DFT results

We ran r²SCAN on NbCoNi2Si5 (Imm2) and found that its computed E_gap is 0.00 eV.
We ran r2SCAN0 on Al6N5As (R3) and found that its computed E_gap is 4.40 eV.
When In6N5As (P31m) (-0.8% uniaxial strain along [11-20]) is calculated with r²SCAN, the computed E_gap is 0.00 eV.
Measurements on Cu2GeSe4Zn (I-4) find a band gap of 1.38 eV (powder, diffuse reflectance). We ran r²SCAN on kesterite-type Cu2GeSe4Zn and found that its computed E_gap is 0.31 eV.
When Cd2Hg2KSb3 (No. 166) (in the KCd2Hg2As3 lattice) is calculated with HSE, the computed E_gap is 0.00 eV.
We ran GGA-PBEsol on Co3Sn4 (No. 12) (antiferromagnetic order between adjacent (010) planes) and found that its computed E_gap is 0.00 eV.
As measured, HgTe (zincblende, F-43m) at ambient pressure has a band gap of 0.0 eV (298 K, zero-gap, direct). We ran r²SCAN on rock-salt HgTe (Fm-3m) (at 4 GPa) and found that its computed E_gap is 0.00 eV.
In the lab, PbBi2O6 (PbSb2O6 type, P-31m) at ambient pressure shows a band gap of 1.92 eV. When PbBi2O6 (P-31m) (at 7.5 GPa) is calculated with GGA-PBEsol, the computed E_gap is 0.15 eV.